r2SCAN+D3(BJ) gives S6 Sn2 Zr1 [C2/m] a formation energy of -1.0 eV per atom.

PBE+D3(BJ) gives a two-dimensional (2D) nanosheet of Ga1 In1 S2 [R3m] (3L) a hole mass (harmonic mean over directions) of 3.081 m_e.

DFT (PBEsol) gives Ge2TiSiN4O2 [P1] a mean electronic relative permittivity of 4.386 and a long-wavelength refractive index (mean over directions) of 2.094.

DFT (LDA) predicts that neutral I on the Ag site (6-fold site) in Ag5 I1 O6 [R-3c] (pure-element reservoirs, 24-atom supercell) (remark: doubtful: it includes the strain energy of another functional's geometry) has a formation energy of -0.3 eV.

PW91 gives the Ga1 In2 P3(100) surface [Imm2] (8.0 Å thick layer) an ionization potential of 5.3 eV.

DFT (r2SCAN) predicts that a neutral Ar interstitial in Cu2 Th1 [P6/mmm] (calculated in a cell of 36 atoms) has a density of states within about 0.4 eV of the Fermi level of 0.660 states/eV per atom.

DFT (PBE) gives a Zn atom occupying a Mg lattice site (next to 6 Cd and 6 Mg) in Cd1 Mg2 [Cmcm] (substituted fraction x = 1/24) a substitution energy of 0.3 eV.

DFT (LDA) gives BiSi15 [P-1] (close pair) an interaction energy of the pair (negative for attraction) of 0.141 eV.

r2SCAN+rVV10 predicts that a neutral Mg vacancy (site 2 of 4) in Mg4SnGeSi2N8 [P1] (32-atom cell, from the pure elements) (remark: doubtful: it includes the strain energy of another functional's geometry) has a formation energy of 7.1 eV.

HSE06@PBE predicts that a sheet of WMoSTe3 [Cm] (3 layers) has a computed band gap of 0.9 eV.

DFT (PBE) predicts that a neutral vacancy on the N sublattice in As2 In4 N1 P1 [P1] (calculated in a cell of 32 atoms) has a computed gap between filled and empty levels of 0.000 eV.

DFT (PBEsol) gives the O5 Ta1 V1(010) surface [P21/m] (9.3 Å thick layer) a mean distance to the nearest neighbour of 1.792 Å, a distance between the film's outermost nuclei of 8.539 Å and a shortest distance between two atoms of 1.599 Å.

DFT (PBEsol) gives the C1 Se1 Ta2(010) surface [Imm2] (9.7 Å thick layer) a density of states within about 0.2 eV of the Fermi level of 0.572 states/eV per atom.

DFT (r2SCAN) gives the Ge1 Ru2 Si1(001) surface [P21] (4.8 Å thick layer) (remark: doubtful: it includes the strain energy of another functional's geometry) a surface energy of 2.2 J/m².

hybrid DFT (HSE06) predicts that Bi substituting for S in MoSSe [P63mc] (1 in 8) has a computed widest gap near the Fermi level of 0.679 eV, a computed gap between filled and empty levels of 0.000 eV, a net spin moment of the cell of 1 μB and a largest spin moment on one atom of 0.213 μB. In experiments on MoSSe (Janus 1H monolayer, P3m1), the optical gap is 1.75 eV (monolayer, 77 K, photoluminescence).

DFT (PBEsol) gives a two-dimensional (2D) nanosheet of Hf1 Nb1 Se2 Te2 [P2/m] (2L) a computed band gap of 0.0 eV.